First-principles data

We ran PET-OMat-S+D3(BJ) (machine-learned potential) on BiCuS₂ [Pnma] (-1.6% [001] uniaxial strain) and found that its volume is 21 Å³ per atom. In experiments on unstrained BiCuS2 (Pnma), the volume is 21.85 Å³/atom (diffraction). When Mg2Zn2SnPbO8 [C2/m] (on the lattice of Mg2Zn2SnGeO8) is calculated with PBEsol, the minimum optical phonon frequency ω_min at the Γ point (imaginary modes negative) is 73.03 cm-1. When Zn₇CdSe₂Te₆ [Pmm2] (biaxially strained by +1.6% in the (010) plane, cell otherwise fixed) is calculated with MACE-MPA-0 (machine-learned potential), the strain energy per atom is 4.809 meV per atom and the half-trace of the in-plane stress tensor (compression negative) is 1.597 GPa. When CdAg₂SiSe₃Te [Cm] (biaxially strained by -3% in the (100) plane) is calculated with HSE06, the minimum optical phonon frequency ω_min at the Γ point (imaginary modes negative) is 28.27 cm-1. We ran optB86b-vdW on IrSF [P3m1] and found that its E_form is -0.9 eV/atom. We ran HSE06 on SrGa2Ge2 [P-3m1] and found that its calculated band gap is 0.0 eV. We ran GW (G0W0@r²SCAN) on Cs2LiBiBr6 [Fm-3m] and found that its calculated band gap is 4.8 eV. We ran r²SCAN on AgAu₅ [Cmmm] (-1% [010] uniaxial strain) (remark: without LO-TO splitting) and found that its highest optical phonon frequency at Γ is 146 cm-1.